Within mBJ, HgZnPI (space group Pmm2) (+2% biaxial strain in the (001) plane, other dimensions held) is found to have a theoretical band gap E$_{g}$ of 2.0 eV. Within HSE06@PBE, Ca2SbTaO6 (space group I4/m) is found to have a theoretical band gap E$_{g}$ of 2.8 eV. Within PBE, NbTaO$_{5}$ (space group No. 6) (under uniaxial strain of -3% in the [001] direction) is found to have a harmonic mean of the directional hole effective masses of 1.991 m_e, a strain energy per atom of 5.430 meV/atom and an applied uniaxial stress (σ > 0 for tension) of -3.780 GPa. Within MACE-MPA-0 (machine-learned potential), monoclinic CuF$_{2}$ (space group No. 14) (under uniaxial strain of -1.5% in the [001] direction) (remark: not the ground state) is found to have a mean atomic volume of 12 Å³/atom. Measurements on unstrained CuF2 (P21/c) find a volume of 11.57 Å³/atom (diffraction). Within LDA, MnPtAgGe (space group F-43m) is found to have a mean atomic volume of 15 Å³/atom. Within rev-vdW-DF2, Pb$_{2}$OF$_{2}$ (space group No. 12) is found to have a mean atomic volume of 20 Å³/atom. Experiment gives Pb2OF2 (P42/nmc) a volume of 19.02 Å³/atom (diffraction). Within r²SCAN+SOC, Hf$_{2}$Si$_{2}$PBr (space group No. 99) (remark: doubtful) is found to have a N(E) within ~0.2 eV of E$_{F}$ of 0.121 states/eV per atom. Within LDA, MoNbSe$_{2}$Te$_{2}$ (space group No. 6) is found to have a formation enthalpy of -0.5 eV per atom. AuIn (space group Pm-3m) was studied in PBE, where its mean atomic volume equals 22 Å³/atom. WMoO6 (space group Fm-3m) (-2.4% biaxial strain in the (001) plane) was studied in HSE06@PBE, where its theoretical smallest valence-to-conduction band gap at the same k-point equals 1.500 eV. A two-dimensional crystal of GaIn$_{3}$S$_{4}$ was studied in PBE (remark: doubtful), where its ionization potential equals 6.4 eV. In$_{12}$CuAg$_{2}$Au (space group No. 25) (+1.6% equibiaxial strain in (100)) was studied in PBEsol, where its N(E) within ~0.4 eV of E$_{F}$ equals 0.358 states/eV per atom and its ⟨σ$_{∥}$⟩ (tension positive) equals 1.045 GPa.